Computed values

ZrGeO4 (P-4m2, No. 115) by LAK => mean electron mass 0.31 m_e
Na3SbFe2O6 (C2/m, No. 12) by PBE+U => largest spin moment on one atom 3.730 μB
BiSbTe3, atomically thin sheet, -1.5% equibiaxial in-plane strain by PBE+D3 => ionization energy 5.11 eV
MgMn2Se4 (Fd-3m, No. 227) by HSE03 (remark: doubtful: the run may have ended in a false, metastable or unconverged electronic or spin state) => largest spin moment on one atom 2.233 μB
ordered KTa0.5Nb0.5O3 (P4mm, No. 99), (001) in-plane biaxial strain of +1% by PBE => energy relative to the unstrained cell 2.785 meV/atom, mean in-plane stress, positive in tension 3.551 GPa
NaCuO (I4/mmm, No. 139) by MACE-MPA-0+D3(BJ) (machine-learned potential) => volume 14.9 Å³/atom; vs experiment: volume = 15.27 Å³/atom (diffraction)
ordered Ge0.75Si0.25O2 (C2, No. 5), (010) in-plane biaxial strain of +1.6% by PBE (remark: without LO-TO splitting) => top optical phonon 1032 cm-1
CrTaO4 (I4_1md, No. 109), (110) in-plane biaxial strain of +2.4% by PBEsol => lattice constant a 6.560 Å, lattice constant c 6.112 Å, density 7.509 g/cm³, mean distance to the nearest neighbour 1.957 Å, shortest distance from Ta to its first shell of neighbours 1.935 Å, longest distance from Ta to its first shell of neighbours 2.049 Å